YWN3 (C2/c) was studied in DFT-PBEsol, where its formation energy equals -1.09 eV per atom. A substitutional potassium impurity at the barium site (KBa) (site 2 of 2) in Ba3ZrFe2O9 (P-3m1, No. 164) (1 in every 9 substituted) was studied in r²SCAN+rVV10, where its net spin moment of the cell equals 23 μB. A thin film exposing the (110) face of Ag3CuAl2 (thickness ≈ 9 Å, indices referred to the ordered cell, Pt substituted for the outermost Ag) was studied in vdW-DF2, where its computed band gap equals 0.00 eV. A (111) slab of vacancy-ordered double perovskite cesium hafnium bromide (Fm-3m, No. 225) (6.2 Å thick) was studied in HSE12s, where its ionization potential equals 7.23 eV. Within BLYP, a thin film exposing the (010) face of Ru2CuAl3 (thickness ≈ 12 Å, indexed as {110} in the underlying cubic cell, Ir substituted for the outermost Ru) is found to have a computed band gap of 0.00 eV. Within PBEsol+DMFT, Cs2MnBr6 (Fm-3m) is found to have a largest lasting moment of a d shell in the paramagnet of 3.442 μB and a largest instantaneous moment of a d shell of 3.642 μB. W2Cr (I4/mmm) was studied in DFT-HSE06, where its computed band gap equals 0.00 eV. Within DFT-PBEsol, a (100) slab of ordered GaAs0.6Sb0.4 (I-4m2, No. 119) (4.1 Å thick) is found to have a surface energy of 0.51 J/m². Within DFT-r2SCAN, a neutral Y vacancy (next to 3 Sb and 3 Te) in Y8SnSb3Te4 (R-3m) (32-atom cell) is found to have a density of states within about 0.4 eV of the Fermi level of 0.239 states/eV per atom. A (11-20) slab of ordered Mg0.25Hg0.75Te (R3m, No. 160) (9.2 Å thick) was studied in PBEsol+D3(BJ), where its ionization potential equals 5.14 eV. BaIrGa2 (R-3m, No. 166) was studied in HISS, where its computed band gap equals 0.00 eV. A substitutional germanium impurity at the arsenic site (GeAs) (site 1 of 2) in ordered LaAs0.8Sb0.2 (Immm, No. 71) (1 in every 12 substituted) was studied in DFT-HSE06, where its density of states within about 0.4 eV of the Fermi level equals 0.273 states/eV per atom. Within EV93, a substitutional rhenium impurity at the molybdenum site (ReMo) in TiMo2TaS8 (P-6m2, No. 187) (1 in every 6 substituted) (remark: doubtful) is found to have a net spin moment of the cell of 0.002 μB. Within DFT-r2SCAN, a (001) slab of BaCuBSe3 (C2/m, No. 12) (14.1 Å thick) is found to have a computed smallest direct gap of 1.091 eV. A substitutional lead impurity at the gallium site (PbGa) in ordered LaGa0.5Al2.5 (Amm2, No. 38) (1 in every 4 substituted) was studied in r²SCAN+SOC (remark: doubtful), where its substitution energy equals 0.64 eV. Within DFT-r2SCAN, CeHg (Pm-3m) is found to have a density of states within about 0.2 eV of the Fermi level of 4.690 states/eV per atom, a mean Fermi velocity of 1.003 10⁵ m/s, a spin polarisation near the Fermi level of 84.60 % and a largest spin moment on one atom of 0.929 μB. RbSmC2O6 (C2/c, No. 15) was studied in DFT-PBEsol, where its volume equals 14.1 Å³ per atom. A neutral Zn vacancy in Sr2ZnO3 (Immm) (30-atom cell, from the pure elements) was studied in DFT-HSE06, where its formation energy equals 4.25 eV. Within BEEF-vdW, the (001) surface of Co2Ni (I41/amd) (20.7 Å film) is found to have a net magnetic moment of 1.33 μB per atom. Si substituting for C in Y2CBr2 (R-3m) (1 in 7) was studied in HSE06+D3(BJ), where its substitution energy equals 0.55 eV. Within DFT-HSE06, ordered GaP0.5As0.5 (P21/m, No. 11) is found to have a computed band gap of 1.07 eV. Measurements on GaP0.5As0.5 (alloy, F-43m) find a band gap of 2.0 eV (300 K). The (101) surface of Nb4GaSb2 (I4/mcm) (11.2 Å film) was studied in DFT-r2SCAN, where its surface energy equals 1.79 J/m². A (110) slab of Sc5AuAl4 (P4/mmm, No. 123) (9.5 Å thick) was studied in HSEsol, where its density of states within about 0.2 eV of the Fermi level equals 0.484 states/eV per atom. Within BEEF-vdW, a substitutional germanium impurity at the aluminum site (GeAl) (5-fold site) in CaZn2Al2 (Cmme, No. 67) (1 in every 12 substituted) is found to have a density of states within about 0.4 eV of the Fermi level of 0.324 states/eV per atom. Within DFT-HSE06, a (11-20) slab of Fe2CoNi (R3m, No. 160) (7.4 Å thick) (remark: doubtful: the cells may differ in a second way, such as a distortion that only some of them made, so their differences needn't come from the stated change) is found to have a work function of 3.98 eV. A nanosheet of MoSTe (Pmmn, No. 59) (1 monolayer) was studied in HSE06+D3, where its mean distance to the nearest neighbour equals 2.484 Å, its height between the outermost atoms equals 3.685 Å, its lattice constant a equals 3.312 Å and its lattice constant b equals 5.690 Å. A substitutional arsenic impurity at the tellurium site (AsTe) (next to 3 Cu and 1 Ga) in CuGaTe2 (copper gallium telluride) (P3m1, No. 156) (1 in every 18 substituted) was studied in DFT-r2SCAN, where its lattice constant a equals 4.233 Å, its lattice constant c equals 6.998 Å, its mean distance from the doped site to its 4 nearest neighbours equals 2.344 Å and its change in volume per atom equals -1.548 %. CaIn2TeS3 (C2, No. 5) was studied in DFT-HSE06, where its density equals 4.104 g/cm³, its mean distance to the nearest neighbour equals 2.567 Å, its lattice constant a equals 6.589 Å, its lattice constant b equals 11.72 Å, its lattice constant c equals 6.028 Å and its β of the conventional cell equals 120.9 °. Within PET-OMat-S (machine-learned potential), a (010) slab of Ti2TaRu3 (Cmmm, No. 65) (19.5 Å thick) is found to have a surface energy of 2.24 J/m². A (010) slab of Sr2Bi2O2Se3 (C2/m, No. 12) (4.1 Å thick) was studied in HSE12, where its electron affinity equals 2.46 eV. A (110) slab of In3Se2S2 (C2/m, No. 12) (7.4 Å thick) was studied in DFT-PBEsol, where its density of states within about 0.2 eV of the Fermi level equals 0.390 states/eV per atom. Neutral iridium on the tantalum site (IrTa) in Ta2IrAl3 (P63/mmc, No. 194) (36-atom simulation cell) was studied in HISS, where its density of states within about 0.4 eV of the Fermi level equals 0.362 states/eV per atom.